DFT results

Compound & Space group & experiment & Method & Atomic volume [Å³ per atom] \\
\hline
carlinite (dithallium sulfide) & - & volume = 28.91 Å³/atom (diffraction) & rVV10 & 31 \\
EuZnGeS4 & Fddd & volume = 23.04 Å³/atom (296 K, diffraction) & r2SCANh & 23 \\